Calculated properties

When the rubidium sodium cobalt fluoride Rb2NaCo3F12 (C2/m) is calculated with PBE+U, the lattice constant a is 12.44 Å, the lattice constant b is 7.496 Å, the lattice constant c is 7.265 Å and the β of the conventional cell is 122.8 °.
We ran GGA-PBEsol on Al3As2Sb (Imm2) (+1.6% uniaxial strain along [100]) and found that its lattice constant a is 4.200 Å, its lattice constant b is 12.39 Å, its lattice constant c is 5.787 Å, its density is 3.889 g/cm³, its mean distance to the nearest neighbour is 2.494 Å and its shortest distance from Sb to its first shell of neighbours is 2.637 Å.
When the indium aluminum phosphide In2AlP3 (P3m1) (+1% biaxial strain in the (11-20) plane) is calculated with GGA-PBE, the lattice constant a is 4.127 Å, the lattice constant c is 10.17 Å, the density is 3.901 g/cm³, the mean distance to the nearest neighbour is 2.483 Å, the shortest distance from In to its first shell of neighbours is 2.550 Å and the longest distance from In to its first shell of neighbours is 2.605 Å.
We ran r²SCAN on the Pd-Ag-Sn compound Pd3Ag3Sn2 (Pmm2) and found that its lattice constant a is 4.701 Å, its lattice constant b is 5.862 Å, its lattice constant c is 5.011 Å, its density is 10.58 g/cm³, its mean distance to the nearest neighbour is 2.826 Å and its shortest distance from Ag to its first shell of neighbours is 2.805 Å.
We ran PBE+D3(BJ) on BiAsSb6Se12 (Pm) (+1% biaxial strain in the (001) plane) and found that its lattice constant a is 7.030 Å, its lattice constant b is 4.045 Å, its lattice constant c is 18.62 Å, its density is 6.202 g/cm³, its mean distance to the nearest neighbour is 2.797 Å and its shortest distance from Bi to its first shell of neighbours is 2.903 Å.
When Pt5InP (P4/mmm) (-0.75% biaxial strain in the (001) plane) is calculated with GGA-PBEsol, the lattice constant a is 3.921 Å, the lattice constant c is 7.027 Å, the density is 17.23 g/cm³, the mean distance to the nearest neighbour is 2.523 Å, the shortest distance from In to its first shell of neighbours is 2.772 Å and the longest distance from In to its first shell of neighbours is 2.865 Å. Experiment gives unstrained Pt5InP (tetragonal, P4/mmm) a = 3.93, c = 6.95 Å.
When GeSi3C3Sn (Pm) is calculated with LDA, the lattice constant a is 5.631 Å, the lattice constant b is 3.303 Å, the lattice constant c is 5.855 Å, the density is 4.752 g/cm³, the mean distance to the nearest neighbour is 1.966 Å and the β of the conventional cell is 90.10 °.
When CoCdB2 (Amm2) is calculated with GGA-PBEsol, the lattice constant a is 2.942 Å, the lattice constant b is 2.729 Å, the lattice constant c is 10.66 Å, the density is 7.488 g/cm³, the mean distance to the nearest neighbour is 2.014 Å and the shortest distance from Cd to its first shell of neighbours is 2.660 Å.
When the magnesium aluminum zirconium oxide MgAl2ZrO6 (R32) is calculated with GGA-PBE, the lattice constant a is 5.147 Å, the lattice constant c is 12.65 Å, the density is 4.557 g/cm³ and the mean distance to the nearest neighbour is 1.924 Å.
We ran GGA-PBEsol on rock-salt GeSe (Fm-3m) (at 3 GPa) and found that its lattice constant a is 5.480 Å, its density is 6.118 g/cm³, its mean distance to the nearest neighbour is 2.740 Å, its shortest distance from Se to its first shell of neighbours is 2.740 Å, its longest distance from Se to its first shell of neighbours is 2.740 Å and its change in volume is -3.945 %. In the lab, GeSe (Pnma) at ambient pressure shows a density of 5.6 g/cm³. In the lab, GeSe (high-temperature cubic B1, Fm-3m) at ambient pressure shows a = 5.73 Å.
When Ta3SeI7 (P6_3mc) is calculated with PBE+D3(BJ), the lattice constant a is 7.531 Å, the lattice constant c is 13.45 Å, the density is 7.593 g/cm³, the mean distance to the nearest neighbour is 2.736 Å, the shortest distance from Ta to its first shell of neighbours is 2.543 Å and the longest distance from Ta to its first shell of neighbours is 3.008 Å.
We ran rev-vdW-DF2 on the cadmium cobalt chloride CdCoCl4 (C2/m) and found that its lattice constant a is 11.58 Å, its lattice constant b is 3.659 Å, its lattice constant c is 6.482 Å, its density is 3.857 g/cm³, its mean distance to the nearest neighbour is 2.478 Å and its β of the conventional cell is 101.0 °.
We ran GGA-PBE on NaCdHBr2 (Pmmm) (at 5 GPa) and found that its lattice constant a is 3.609 Å, its lattice constant b is 3.688 Å, its lattice constant c is 7.678 Å, its density is 4.812 g/cm³, its mean distance to the nearest neighbour is 2.476 Å and its mean distance from the Cd site to its 2 nearest neighbours is 1.805 Å.
When the yttrium nickel silicide YNi2Si2 (I4/mmm) (+2.25% biaxial strain in the (001) plane) is calculated with GGA-PBEsol, the lattice constant a is 4.013 Å, the lattice constant c is 9.262 Å, the density is 5.843 g/cm³, the mean distance to the nearest neighbour is 2.448 Å, the shortest distance from Si to its first shell of neighbours is 2.294 Å and the longest distance from Si to its first shell of neighbours is 2.408 Å. In experiments on unstrained YNi2Si2 (I4/mmm), a = 3.955, c = 9.568 Å (powder, X-ray diffraction).
We ran GGA-PBEsol on the Ag-Pd-Au-Sn compound AgPd6AuSn4 (C2/m) (-1% biaxial strain in the (001) plane) and found that its lattice constant a is 13.65 Å, its lattice constant b is 4.504 Å, its lattice constant c is 7.934 Å, its density is 11.65 g/cm³, its mean distance to the nearest neighbour is 2.704 Å and its shortest distance from Ag to its first shell of neighbours is 2.816 Å.
We ran GGA-PBEsol on the sodium nickel chloride Na2NiCl4 (I4_1/amd) and found that its lattice constant a is 7.771 Å, its lattice constant c is 10.46 Å, its density is 2.592 g/cm³, its mean distance to the nearest neighbour is 2.386 Å, its shortest distance from Ni to its first shell of neighbours is 2.232 Å and its longest distance from Ni to its first shell of neighbours is 2.232 Å.